Computed values

compound	symmetry	case	measured	theory	V/N [A^3/atom]
Ti2P2O9	P2_1/c	uniaxially strained by -0.8% along [010]	unstrained Ti2P2O9 (P-1): volume 14.88 Å³/atom (diffraction)	r²SCAN	15.0
Li4CuCl5	R3m	-	-	r²SCAN	20.0